Hf4CoP (P4/mcc), -1.5% uniaxial strain along [001] / r2SCAN meta-GGA / mean transverse strain: 0.351 %
Cu2PtNiAl4 (Fmm2) / MACE-MPA-0 (machine-learned potential) / bulk modulus: 151 GPa
CoAu3Sn4 (P-3m1) / r²SCAN+rVV10 / density of states within about 0.2 eV of the Fermi level: 0.389 states/eV per atom
TaPd2In (P4/mmm), lattice parameters set to ZrPd2In values / HSE06 hybrid DFT / density of states within about 0.2 eV of the Fermi level: 0.378 states/eV per atom / mean Fermi velocity: 5.660 10⁵ m/s / shear modulus (Hill average): 31.18 GPa / Young's modulus (Hill average): 85.24 GPa / elastic constant C11: 151.0 GPa / elastic constant C12: 112.2 GPa
perovskite KNiF3 (Pm-3m), -0.75% biaxial strain in the (001) plane / DFT (PBEsol) / volume: 12 Å³/atom
Fe4Ni3 (I4/mmm) / DFT (PBEsol) / density: 8.594 g/cm³ / mean distance to the nearest neighbour: 2.426 Å / lattice constant a: 2.918 Å / lattice constant c: 18.13 Å / mean distance from the Ni site to its 8 nearest neighbours: 2.437 Å
HfSi (Cmmm) / r2SCAN meta-GGA / volume: 17 Å³/atom [expt.: HfSi (Pnma): volume 16.97 Å³/atom (diffraction)]
A15 Cr3Ru / HSE06 hybrid DFT / volume: 12 Å³/atom